Simulation summary

V3B2 (space group P4/mbm) by r2SCAN => enthalpy of formation -0.80 eV/atom [lab value: formation enthalpy = -72.6 kcal/mol (298 K)]
orthorhombic NiPd2Ga2Al (space group No. 19), spin polarisation off by r2SCAN => enthalpy of formation -0.63 eV/atom
monoclinic K6AlO3 (space group No. 12) by r2SCAN => enthalpy of formation -1.45 eV/atom
tetragonal calcium silicon nitride (CaSiN2) (space group No. 122) by r2SCAN => enthalpy of formation -1.43 eV/atom
Sc2CuN (space group P4/nmm) by r2SCAN => enthalpy of formation -1.16 eV/atom
NaTmO2 (space group R-3m) by r2SCAN => enthalpy of formation -3.15 eV/atom
AgPb2Cu2(AsO4)3 (space group I41/a) by r2SCAN => enthalpy of formation -1.14 eV/atom
tetragonal vanadium pentoxide (V2O5) (space group No. 129) by HSE06 => enthalpy of formation -2.32 eV/atom [lab value: V2O5 (Pmmn): formation enthalpy = -1551 kJ/mol (powder, 298 K, standard enthalpy quoted from the CRC Handbook)]
AgGeSbSe3 (space group Cc) by r2SCAN => enthalpy of formation -0.22 eV/atom
trigonal Sc7B10S2 (space group No. 162) by r2SCAN => enthalpy of formation -1.04 eV/atom
monoclinic Fe3Rh2TeSe12 (space group No. 11), spin polarisation off by r2SCAN => enthalpy of formation -0.32 eV/atom
monoclinic CuGaTeSe (space group No. 9) by r2SCAN+rVV10 => enthalpy of formation -0.43 eV/atom